Simulation summary

With PET-OMat-S (machine-learned potential), we obtain for Mg3ZnS4 (magnesium zinc sulfide) (space group Pm-3m) a volume of 17.6 Å3/atom. Calculations on the Ru-Ir-Ni-Al compound RuIrNi2Al4 (space group R-3m) with SevenNet-0 (machine-learned potential) yield a volume of 12.9 Å3/atom. With PBE+U, we obtain for MgMnGeO4 (space group Pnma) a volume of 12.0 Å3/atom. Calculations on Ba2SrZr2SnO9 (space group P3m1) (+1% biaxial strain in the (0001) plane) with MACE-MPA-0 (machine-learned potential) yield a volume of 15.1 Å3/atom. With PET-OMat-S+D3(BJ) (machine-learned potential), we obtain for AsTaF8 (space group Cmmm) (at 2 GPa) a volume of 13.6 Å3/atom. Calculations on the Ce-Zr-Ni compound CeZrNi4 (space group F-43m) (-1% biaxial strain in the (001) plane) with PET-OMat-S (machine-learned potential) yield a volume of 14.7 Å3/atom. With PBE, we obtain for Si5GeN8 (space group Pm) (+2% biaxial strain in the (001) plane) a volume of 11.2 Å3/atom. Calculations on FeCoO2 (iron cobalt oxide) (space group P3m1) (-0.75% uniaxial strain along [0001]) with PBEsol yield a volume of 9.3 Å3/atom. With PBEsol, we obtain for GaInAsSb (space group P3m1) a volume of 28.4 Å3/atom. With PBE, we obtain for NiGa2Se4 (nickel gallium selenide) (space group I-42m) a volume of 24.4 Å3/atom. Experimentally, unstrained Rb2GeSe3 (C2/m) has a volume of 33.99 Å³/atom (diffraction). Calculations on Rb2GeSe3 (space group C2/m) (+3% biaxial strain in the (001) plane) with PET-OMat-S (machine-learned potential) yield a volume of 38.3 Å3/atom. Calculations on Na2PdAs2 (sodium palladium arsenide) (space group Cmcm) with PET-OMat-S (machine-learned potential) yield a volume of 23.3 Å3/atom. With PBE, we obtain for CuPt-ordered InGaP2 a volume of 23.6 Å3/atom. With rev-vdW-DF2, we obtain for Ge2SbGaTe5 (space group P3m1) a volume of 28.4 Å3/atom. Calculations on the Au-Pd-Cu-Al compound Au3Pd2Cu2Al2 (space group P3m1) (+0.75% uniaxial strain along [0001]) with PBEsol yield a volume of 14.9 Å3/atom. With SevenNet-0 (machine-learned potential), we obtain for SnTiO2Se (space group Pmm2) a volume of 18.0 Å3/atom. Calculations on ScFeAl2O6 (scandium iron aluminum oxide) (space group P-3m1) with PBEsol (remark: not the ground state) yield a volume of 10.1 Å3/atom. Calculations on the Co-Ag compound CoAg (space group P-6m2) (-3% uniaxial strain along [11-20]) with PBE yield a volume of 14.4 Å3/atom. In the lab, Sn (I41/amd) shows a volume of 27.05 Å³/atom (diffraction). With PBE, we obtain for tin (space group P43212) a volume of 31.7 Å3/atom. In experiments on PtS2 (P-3m1), the volume is 18.26 Å³/atom (diffraction). Calculations on 1T-platinum disulfide with GFN1-xTB (tight binding) (remark: doubtful: it relaxed to a cell whose proportions differ from the given one's by over 8%) yield a volume of 16.1 Å3/atom. Calculations on BaPbSn2O6 (space group Pmm2) (at 16 GPa) with PBE yield a volume of 13.1 Å3/atom. In experiments on unstrained TiO2 (I41/amd), the volume is 11.37 Å³/atom (298 K, diffraction). Calculations on anatase titanium dioxide (-0.8% biaxial strain in the (100) plane) with GFN1-xTB (tight binding) yield a volume of 10.1 Å3/atom. In the lab, Cr (Im-3m) shows a volume of 11.99 Å³/atom (diffraction). Calculations on Cr (space group Im-3m) with MEAM (force field) yield a volume of 12.0 Å3/atom. Experiment gives unstrained SrNbO3 (Pnma) a volume of 13.07 Å³/atom (diffraction). With PBEsol, we obtain for cubic perovskite SrNbO3 (space group Pm-3m) (-2% uniaxial strain along [001]) a volume of 12.8 Å3/atom.